PET-OMat-S (machine-learned potential) predicts that Ag2Al3 (space group P-3m1, No. 164) has an atomic volume of 18.3 Å³/atom.
DFT-PBE predicts that ordered Cd0.5Zn0.5S (space group P3m1, No. 156) has an atomic volume of 23.1 Å³/atom.
MACE-MPA-0+D3(BJ) (machine-learned potential) predicts that Ga3ScO6 (space group R3) has an atomic volume of 10.3 Å³/atom.
r2SCAN+rVV10 predicts that Ga2SeS (space group P-6m2) has an atomic volume of 23.1 Å³/atom.
MACE-MPA-0 (machine-learned potential) gives B5P3As2 (space group R3m, No. 160) (+2% equibiaxial strain in (0001)) an atomic volume of 12.9 Å³/atom.
PW91 gives Si2CN4 (space group Aea2, No. 41) (-1.2% equibiaxial strain in (001)) an atomic volume of 13.2 Å³/atom.
WC predicts that rhombohedral BaTiO3 (space group R3m, No. 160) (+3% equibiaxial strain in (0001)) has an atomic volume of 13.5 Å³/atom. As measured, unstrained BaTiO3 (R3m) has a volume of 12.84 Å³/atom (diffraction).
DFT-PBEsol gives thortveitite-type Y2Si2O7 (+1.5% equibiaxial strain in (100)) an atomic volume of 13.2 Å³/atom. In the lab, unstrained Y2Si2O7 (C2/m) shows a volume of 12.92 Å³/atom (280 K, diffraction).
DFT-PBEsol gives ZrSi3O8 (space group P-4m2, No. 115) (+3% equibiaxial strain in (001)) an atomic volume of 20.3 Å³/atom.
SevenNet-0 (machine-learned potential) predicts that LuF3 (space group P-3m1, No. 164) (uniaxially strained by -3.6% along [0001]) has an atomic volume of 13.3 Å³/atom.
DFT (r2SCAN) predicts that Li3Ag3Sn2 (space group Pmm2, No. 25) (+2% equibiaxial strain in (001)) has an atomic volume of 18.3 Å³/atom.
PET-OMat-S (machine-learned potential) gives WMoO6 (space group Pmm2) (-2.4% biaxial strain in the (001) plane) an atomic volume of 14.0 Å³/atom.
SevenNet-l3i5 (machine-learned potential) predicts that cubic EuTiO3 (+0.5% equibiaxial strain in (001)) has an atomic volume of 12.3 Å³/atom. Experiment gives unstrained EuTiO3 (Pm-3m) a volume of 11.91 Å³/atom (diffraction).
DFT (LDA) predicts that B2NAs (space group P-4m2, No. 115) has an atomic volume of 9.3 Å³/atom.
DFT-PBEsol gives Ca2NbPbO6 (space group P4/mmm, No. 123) an atomic volume of 14.2 Å³/atom.
PET-OMat-S (machine-learned potential) gives Ti4NiP (space group P4/mcc, No. 124) an atomic volume of 14.7 Å³/atom.
Stillinger-Weber (force field) gives GaN (+1.6% equibiaxial strain in (11-20)) an atomic volume of 11.7 Å³/atom. When unstrained GaN (P63mc) is measured, the volume is 11.52 Å³/atom (diffraction).
DFT-PBE predicts that WC-type NbN has an atomic volume of 10.9 Å³/atom. In experiments on it, the volume is 10.44 Å³/atom (diffraction).
GFN1-xTB (tight binding) gives Ti4FeS8 (space group C2/m) (at 2.5 GPa) (remark: doubtful: it relaxed to a cell whose proportions differ from the given one's by over 8%) an atomic volume of 15.7 Å³/atom. Measurements on Ti4FeS8 (C2/m) at ambient pressure find a volume of 17.82 Å³/atom (diffraction).
GFN1-xTB (tight binding) gives zinc-blende BP (space group F-43m) (+1.5% uniaxial strain along [111]) an atomic volume of 12.1 Å³/atom. In the lab, unstrained BP (F-43m) shows a volume of 11.68 Å³/atom (diffraction).
DFT-PBE gives Hf3NbSi8 (space group C222) an atomic volume of 15.9 Å³/atom.
MACE-MPA-0+D3(BJ) (machine-learned potential) predicts that Cs2AgInCl6 double perovskite (space group Fm-3m) (+1% uniaxial strain along [111]) has an atomic volume of 29.4 Å³/atom. Experiment gives unstrained Cs2AgInCl6 (Fm-3m) a volume of 28.68 Å³/atom (213 K, diffraction).
DFT (LDA) gives Pb2HfZrO6 (space group P4/mmm, No. 123) an atomic volume of 13.7 Å³/atom.
PET-OMat-S (machine-learned potential) gives GdCr2Ge2 (space group I4/mmm, No. 139) an atomic volume of 17.1 Å³/atom.